DFT results

* Ti$_3$C$_2$O (C2/m): DFT (LDA) (remark: doubtful: it includes the strain energy of another functional's geometry) formation energy -1.8 eV per atom
* Mn$_2$Li$_3$Au$_3$ (Pmmm): DFT-HSE06 (remark: not the ground state) formation energy -0.4 eV per atom
* Y$_6$As$_5$S (C2/m): DFT (LDA) (remark: doubtful: it includes the strain energy of another functional's geometry) formation energy -1.8 eV per atom
* L12 Pd$_3$Pb: DFT-r2SCAN formation energy -0.3 eV per atom; vs experiment: formation enthalpy = -118 kJ/mol (give or take 0.032, by direct synthesis calorimetry)
* NbFe3 (Pm-3m): DFT-r2SCAN (remark: doubtful) formation energy 0.2 eV per atom
* Fe$_4$CoGe$_2$ (R-3m): RPA@PBEsol (remark: doubtful: it includes the strain energy of another functional's geometry) formation energy -0.1 eV per atom
* Mg$_2$SeTe (Cm), Cm-ordered: MS2 (remark: doubtful: it includes the strain energy of another functional's geometry) formation energy -1.1 eV per atom
* Fe$_6$CoNi (P-6m2): DFT (LDA) (remark: doubtful: it includes the strain energy of another functional's geometry) formation energy 0.2 eV per atom
* Ca$_3$Sb$_2$P (P-62m): DFT-r2SCAN formation energy -1.1 eV per atom
* ZnPbO3 (R32): AM05 (remark: doubtful: it includes the strain energy of another functional's geometry) formation energy -1.0 eV per atom
* CdMnSe2 (R3m): DFT (LDA) (remark: not the ground state) formation energy -0.4 eV per atom
* TaSn$_4$S$_6$Se$_4$ (P3m1): HSE06+D3(BJ) formation energy -0.6 eV per atom
* Li$_5$AgCu (Imm2): DFT-HSE06 (remark: doubtful: it relaxed to a cell whose proportions differ from the given one's by over 8%) formation energy -0.1 eV per atom
* Ag2SbInSe4 (Ama2): DFT-PBEsol formation energy -0.2 eV per atom
* Hf$_3$Zr$_2$In$_3$ (Immm): MACE-MPA-0 (machine-learned potential) formation energy -0.2 eV per atom
* Co$_2$IrNi$_3$Ga$_2$ (P-4m2): DFT-r2SCAN formation energy -0.2 eV per atom